DFT results

Cu3CoW2Ti2 (space group I4mm) by EAM (force field) (remark: doubtful: it relaxed to a cell whose proportions differ from the given one's by over 8%) → volume 14.4 Å³ per atom
zinc-blende CuBr by PBE → volume 23.4 Å³ per atom [experiment: volume 23.09 Å³/atom (diffraction)]
ordered Mg0.5Zn0.5O (space group R-3m), uniaxial strain ε = -1.2% along [0001] by MACE-MPA-0 (machine-learned potential) → volume 9.8 Å³ per atom
Al3CuTi2 (space group Cm), under biaxial strain of +1.5% in the (010) plane by MACE-MPA-0 (machine-learned potential) → volume 15.5 Å³ per atom
Sr2ZrTiO6 (space group Amm2), at 8 GPa by PBEsol → volume 12.5 Å³ per atom
VCaAsO6 (space group Cm), under biaxial strain of +0.5% in the (001) plane by r2SCAN → volume 14.4 Å³ per atom
Co2ZrSi6 (space group Immm) by SevenNet-l3i5 (machine-learned potential) → volume 14.5 Å³ per atom
TlNaPb2I6 (space group P4/mmm) by PET-MAD-S 1.6 (machine-learned potential) → volume 49.6 Å³ per atom
CaCu2O2 (space group I41/amd), -0.8% uniaxial strain along [110] by PBE → volume 13.5 Å³ per atom
Al7YN8 (space group P4/mmm) by MACE-MPA-0 (machine-learned potential) → volume 9.6 Å³ per atom
Nb2Ti2HfN5 (space group R3m) by PBE → volume 10.5 Å³ per atom
VTaO5 (space group I4mm) by PBEsol → volume 17.0 Å³ per atom [experiment: VTaO5 (Pnma): volume 16.19 Å³/atom (diffraction)]
cubic BaZrO3 (space group Pm-3m), started as R3m by SevenNet-0 (machine-learned potential) → volume 15.4 Å³ per atom [experiment: volume 14.73 Å³/atom (diffraction)]
Ni8FeMn7 (space group Fmmm) by PBE → volume 12.3 Å³ per atom
Al2InScO6 (space group R3), uniaxial strain ε = -4.5% along [0001] by PBE → volume 10.0 Å³ per atom
AlCu2ScO4 (space group P-3m1) by r2SCAN → volume 11.3 Å³ per atom
AlV2 (space group P42/mnm) by r2SCAN → volume 13.8 Å³ per atom
B1 GaN by revTPSS → volume 9.5 Å³ per atom [experiment: GaN (P63mc): volume 11.52 Å³/atom (diffraction)]
TiCs4GeCl12 (space group R-3m) by PBE → volume 33.1 Å³ per atom
Ti6GaSb (space group P-6m2), at 7.5 GPa by SevenNet-0 (machine-learned potential) → volume 16.1 Å³ per atom
3C-SiC (space group F-43m), under biaxial strain of +1% in the (001) plane by PBE → volume 10.6 Å³ per atom [experiment: unstrained SiC (F-43m): volume 10.35 Å³/atom (diffraction)]
ZrGe2S2O4 (space group P1) by r2SCAN → volume 17.5 Å³ per atom
HfGeSn2O8 (space group Pmm2) by rVV10 → volume 11.6 Å³ per atom
ZrGe2SiO8 (space group Cmmm), under biaxial strain of -0.8% in the (001) plane by revPBE → volume 10.3 Å³ per atom
Ni3Pt3CoPd (space group P-4m2) by PBEsol → volume 12.8 Å³ per atom
Hg2Zn2S3Se (space group P3m1) by AM05+U → volume 22.8 Å³ per atom
bct Sn (space group I4/mmm), +1.2% biaxial strain in the (110) plane by PBEsol → volume 26.7 Å³ per atom [experiment: unstrained Sn (I4/mmm): volume 29.51 Å³/atom (diffraction)]
rock-salt ZnSe by TPSS → volume 18.9 Å³ per atom [experiment: ZnSe (F-43m): volume 22.76 Å³/atom (diffraction)]
B2NP (space group P-6m2), at a pressure of 6 GPa by PBE+D3 → volume 11.0 Å³ per atom
Al2YScO6 (space group R32), at a pressure of 6 GPa by PBE → volume 9.7 Å³ per atom
ordered Hf0.75Zr0.25O2 (space group C2/m), under biaxial strain of -3% in the (001) plane by LAK → volume 12.4 Å³ per atom
B2 MgLi (space group Pm-3m), at a pressure of 3 GPa by r2SCAN → volume 18.4 Å³ per atom